Computed values

r²SCAN predicts that rhombohedral Mo2Nb2V3 in R-3m has a d(log moment)/d(log volume) of 7.09 and a bulk modulus −V(∂P/∂V) of 186 GPa. r²SCAN predicts that orthorhombic GaPtRh in Pnma has a d(log moment)/d(log volume) of 2.60 and a bulk modulus −V(∂P/∂V) of 218 GPa. r²SCAN predicts that filled skutterudite Co4P12Yb has a d(log moment)/d(log volume) of 15.9 and a bulk modulus −V(∂P/∂V) of 148 GPa. When Fe2P (P-62m) is measured, the bulk modulus is 165 GPa (powder). r²SCAN gives barringerite (Fe2P) a d(log moment)/d(log volume) of 0.62 and a bulk modulus −V(∂P/∂V) of 224 GPa. r²SCAN gives orthorhombic CoNiPtV in Pmmm a d(log moment)/d(log volume) of 2.29 and a bulk modulus −V(∂P/∂V) of 207 GPa. r²SCAN gives orthorhombic CoDySi in Pnma (remark: 4f moments left out) a d(log moment)/d(log volume) of 4.05 and a bulk modulus −V(∂P/∂V) of 93.1 GPa. r²SCAN predicts that Sc2TiIn in Cmcm has a d(log moment)/d(log volume) of 0.39 and a bulk modulus −V(∂P/∂V) of 73.6 GPa. r²SCAN predicts that trigonal Ce2H2SeTe in P-3m1 has a d(log moment)/d(log volume) of 0.10 and a bulk modulus −V(∂P/∂V) of 68.6 GPa. r²SCAN predicts that tetragonal Au2MnPt5 in I4/mmm has a d(log moment)/d(log volume) of 0.42 and a bulk modulus −V(∂P/∂V) of 211 GPa. r²SCAN predicts that trigonal CaO6PtSb in P-31c has a d(log moment)/d(log volume) of 0.03 and a bulk modulus −V(∂P/∂V) of 98.2 GPa. r²SCAN gives hexagonal Co6Ge6La in P6/mmm a d(log moment)/d(log volume) of 5.13 and a bulk modulus −V(∂P/∂V) of 123 GPa. r²SCAN gives orthorhombic PtRh2Ti3 in Cmmm a d(log moment)/d(log volume) of 1.18 and a bulk modulus −V(∂P/∂V) of 205 GPa. r²SCAN predicts that monoclinic Ni5Pt7 in C2/m has a d(log moment)/d(log volume) of 0.59 and a bulk modulus −V(∂P/∂V) of 221 GPa. r²SCAN predicts that inverse Heusler AlCoFe2 has a d(log moment)/d(log volume) of 0.89 and a bulk modulus −V(∂P/∂V) of 165 GPa. r²SCAN predicts that cubic B6Co22Sb in Fm-3m has a d(log moment)/d(log volume) of 0.76 and a bulk modulus −V(∂P/∂V) of 234 GPa. r²SCAN gives tetragonal CoTi5Zn4 in P4/mmm a d(log moment)/d(log volume) of 1.14 and a bulk modulus −V(∂P/∂V) of 121 GPa.